Computed values

EAM (force field) predicts that FePtNi4 (P3m1) (+1% biaxial strain in the (0001) plane, other dimensions held) has an energy relative to the unstrained cell of 2.749 meV/atom and a mean in-plane stress, positive in tension of 3.692 GPa.
DFT (PBE) gives α-LiSiNO a lattice constant a of 5.235 Å, a lattice constant b of 6.411 Å, a lattice constant c of 4.789 Å, a density of 2.688 g/cm³, a mean distance to the nearest neighbour of 1.728 Å and a shortest distance from N to its first shell of neighbours of 1.763 Å. In experiments on it, a = 5.199, b = 6.389, c = 4.74 Å (on the paper's own axes).
DFT (PBE) gives hexagonal close-packed La (remark: doubtful) a density of states within about 0.2 eV of the Fermi level of 2.005 states/eV per atom.
GLLB-SC gives CaCl2-type CaBr2 (Pnnm, no. 58) (+0.5% strain applied along the [010] axis) an electron effective mass of 0.36 m_e.
PW91 gives RuNi2Cd (Fm-3m, no. 225) a density of states within about 0.2 eV of the Fermi level of 1.313 states/eV per atom, a mean Fermi velocity of 1.635 10⁵ m/s, a spin polarisation near the Fermi level of -55.83 % and a largest spin moment on one atom of 1.137 μB.
DFT (PBEsol) gives Pb2ZrTiO6 (P4mm, no. 99) a hole mass (harmonic mean over directions) of 0.550 m_e.
DFT (PBE) predicts that Li6S2ClI (P4/mmm) has a lowest optical phonon at the zone centre (negative if imaginary) of -128.1 cm⁻¹.
PET-OMat-S (machine-learned potential) gives Na9Pb4 (Cmcm, no. 63) a shear modulus (Hill average) of 6.89 GPa, a Young's modulus (Hill average) of 18.01 GPa, a Poisson's ratio (Hill average) of 0.307, a longitudinal speed of sound in a polycrystal of 2.390 km/s, a transverse speed of sound in a polycrystal of 1.261 km/s and an elastic Debye temperature of 134.3 K.